First-principles data

Ge₄Pd₆Pt in P3m1, trigonal, on the lattice of Ni6PtGe4; PBEsol; ⟨dNN⟩ 2.417 Å; average distance from the Pd site to its first coordination shell 2.617 Å
Bi₆S₂Se₂Te₅ in C2/m, monoclinic; rev-vdW-DF2; theoretical lowest direct band-gap energy E_dir 0.430 eV
Al₄CuRh in C2/m, monoclinic; r2SCAN+rVV10; V/N 13.9 Å3/atom
AuNiO₂ in C2/c, monoclinic; CHGNet 0.3.0 (machine-learned potential) (remark: without LO-TO splitting); highest Γ-point phonon frequency 437 cm^-1
BiLaO₆PbZr in R3, rhombohedral; HSE06+BSE; reflectance R at λ = 589 nm 18.06 %; refractive index n (λ = 589 nm) 2.478
AlRh₃ in Pmmn, orthorhombic; r²SCAN; V/N 13.7 Å3/atom
BeCd₂SeTe₂ in Imm2, orthorhombic; mBJ; electron effective mass m* 0.18 mₑ
Al₃Cu₂Ni₂ in I4mm, tetragonal, +2.4% biaxial strain in the (001) plane, other dimensions held; r2SCAN+rVV10; density of states within about 0.2 eV of the Fermi energy 0.337 states/eV per atom; energy relative to the unstrained structure 13.61 meV per atom; average in-plane stress (tensile positive) 7.249 GPa
GeSi5 in P2/c, +3% biaxial strain in the (001) plane; r²SCAN (remark: doubtful: the gap is so narrow that the bands may be inverted); electron effective mass m* 0.28 mₑ
Co₆Ge₃Si in Cm, monoclinic, -2.4% uniaxial strain along [001]; r²SCAN; V/N 12.1 Å3/atom
Y6As2SbBi3 in C2/m, -3% uniaxial strain along [100]; AM05; density of states within about 0.4 eV of the Fermi energy 0.175 states/eV per atom
cubic AlN in F4̄3m, cubic, at 6 GPa; GW (G0W0 from HSE06); theoretical E_gap 5.41 eV; vs observed: AlN (zincblende, F-43m) at ambient pressure: band gap = 5.34 eV
C₆H₁₁F₆N₂P in P2₁/c, monoclinic; r2SCAN+D3(BJ); lattice parameter along the a axis 8.512 Å; c 13.31 Å; crystallographic density Dx 1.762 g/cm3; ⟨dNN⟩ 1.246 Å; conventional-cell β 100.0 degrees; shortest center-to-vertex distance in the C coordination polyhedron 1.074 Å; vs observed: a = 8.627, b = 9.035, c = 13.469 Å (single crystal, 173 K, single-crystal X-ray diffraction, on the paper's own axes)
Co₅Sc in P6/mmm, hexagonal; MACE-MPA-0 (machine-learned potential); elastic constant C44 60.89 GPa; Poisson's ratio νH in the Hill approximation 0.323; longitudinal wave speed cL in a polycrystal 5.988 km/s; vt (polycrystal) 3.060 km/s; Debye temperature ΘD from the average sound velocity 433.7 K
BaNbO₆PbTa in F4̄3m, cubic; MACE-MPA-0 (machine-learned potential); lowest zone-center optical phonon frequency (negative if imaginary) 51.50 cm^-1
Mg₇Zn in P6̄m2, hexagonal, +1% uniaxial strain along [1-100], other dimensions held; BEEF-vdW (remark: doubtful); density of states within about 0.2 eV of the Fermi energy 0.341 states/eV per atom
Be8ZrTa3 in Fmmm; HISS; V/N 11.7 Å3/atom
Fe₂Nb₃W in P4/mmm, tetragonal; MACE-MPA-0 (machine-learned potential) (remark: without LO-TO splitting); highest Γ-point phonon frequency 231 cm^-1
Bi₂O₆RuTi in R3, rhombohedral; rev-vdW-DF2+U; electron effective mass m* 0.27 mₑ
O₁₁Sc₂Si₄ in P1̄, triclinic, at 3 GPa; evGW0@r2SCAN; theoretical lowest direct band-gap energy E_dir 7.598 eV
Fe8Co3Pt2Ni3 in Amm2, +1.6% biaxial strain in the (100) plane, other dimensions held; EAM (force field); energy relative to the unstrained structure 6.103 meV per atom; average in-plane stress (tensile positive) 5.069 GPa
SnGeO4 in Cm; GW (G0W0 from PBEsol); theoretical lowest direct band-gap energy E_dir 3.276 eV
C4H10N4S2 in P21/c; rVV10; electron effective mass m* 1.10 mₑ
RuY in R3̄m, rhombohedral; RPA@r2SCAN; enthalpy of formation 0.06 eV per atom
Y2Si2O7 in P21/m; EV93 (remark: doubtful); hole conductivity effective mass (directional harmonic mean) 4.877 mₑ
Gd2S3-type O₃Y₂ in Pnma, orthorhombic, at 10 GPa; HSE12; theoretical lowest direct band-gap energy E_dir 4.679 eV; vs observed: O3Y2 (Ia-3) at ambient pressure: band gap = 5.6 eV (approximate value)
ZrTiTa12W2 in Fm-3, +1% uniaxial strain along [110]; r²SCAN; density of states within about 0.4 eV of the Fermi energy 0.907 states/eV per atom; energy relative to the unstrained structure 0.778 meV per atom; uniaxial stress σ (positive in tension) 1.369 GPa
β-O₃W in Pbcn, orthorhombic, at 12 GPa; MACE-MPA-0 (machine-learned potential); V/N 12.3 Å3/atom; vs observed: O3W (P21/c) at ambient pressure: volume = 13.24 Å³/atom (diffraction)
Ir2CoPdSi2 in P3m1, on the lattice of Ir2CoNiSi2; PBEsol; magnetic moment 0.03 μ_B/atom
BiSb₂Te₄ in R3̄m, rhombohedral; LDA; enthalpy of formation -0.09 eV per atom
Ag₂AlGaTe₄ in I4̄, tetragonal; PBEsol+D3; hole conductivity effective mass (directional harmonic mean) 0.185 mₑ
Ba₄O₁₂Ru₃Ti in R3̄m, rhombohedral; PBEsol (remark: doubtful); enthalpy of formation -2.29 eV per atom